DFT results

Q: What does MACE-MPA-0 (machine-learned potential) give for Sc<sub>2</sub>AlN<sub>3</sub> (P-3m1) (P-3m1 ordering, 17% unlike pairs)?
A: The volume is 10.5 Å³/atom.

Q: What does PET-OMat-S (machine-learned potential) give for orthorhombic perovskite KNbO<sub>3</sub> (biaxially strained by +1% in the (100) plane)?
A: The volume is 13.9 Å³/atom.
Experiment gives unstrained KNbO3 (Amm2) a volume of 12.94 Å³/atom (diffraction).

Task: estimate the PET-MAD-S 1.6 (machine-learned potential) result for CaY (Pm-3m) (-3% [110] uniaxial strain).
Answer: volume 36.2 Å³/atom

Q: What does PBE+U give for Rb<sub>2</sub>LiCo<sub>3</sub>F<sub>12</sub> (C2/m)?
A: The volume is 15.1 Å³/atom.

Q: What does SevenNet-0 (machine-learned potential) give for ordered Ba<sub>0.5</sub>Sr<sub>0.5</sub>TiO<sub>3</sub> (I4mm)?
A: The volume is 13.0 Å³/atom.

Task: estimate the SevenNet-0+D3(BJ) (machine-learned potential) result for LaAlO<sub>3</sub> (P3m1).
Answer: volume 12.9 Å³/atom
In the lab, LaAlO3 (Pm-3m) shows a volume of 11.11 Å³/atom (diffraction).

Q: What does PBEsol give for LiBi (P4/mmm)?
A: The volume is 23.1 Å³/atom.

Task: estimate the PBEsol result for AlPN<sub>2</sub> (R3m).
Answer: volume 10.3 Å³/atom

Q: What does revPBE give for hcp Rh?
A: The volume is 14.3 Å³/atom.
In the lab, Rh (Fm-3m) shows a volume of 13.75 Å³/atom (diffraction).

Q: What does LDA give for Mg<sub>2</sub>Cu<sub>3</sub>Au (R-3m)?
A: The volume is 14.6 Å³/atom.

Task: estimate the MACE-MPA-0 (machine-learned potential) result for ordered Hf<sub>0.5</sub>Ti<sub>0.5</sub>GeSi (C2).
Answer: volume 16.0 Å³/atom

Q: What does SevenNet-l3i5 (machine-learned potential) give for TaNbO<sub>5</sub> (P1) (P1 ordering, 33% unlike pairs) (remark: doubtful: the cells may differ in a second way, such as a distortion that only some of them made, so their differences needn't come from the stated change)?
A: The volume is 14.4 Å³/atom.

Q: What does PBE give for TiW<sub>5</sub>N<sub>6</sub> (P-31m)?
A: The volume is 10.1 Å³/atom.

Q: What does PBE give for MgY<sub>2</sub>Se<sub>4</sub> (Fd-3m)?
A: The volume is 28.4 Å³/atom.

Q: What does MACE-MPA-0 (machine-learned potential) give for PtCoNiSi6 (Imm2)?
A: The volume is 14.2 Å³/atom.

Task: estimate the PET-MAD-S 1.6 (machine-learned potential) result for TaTe<sub>4</sub> (P4/mcc).
Answer: volume 30.3 Å³/atom
Experimentally, TaTe4 (P4cc) has a volume of 28.89 Å³/atom (diffraction).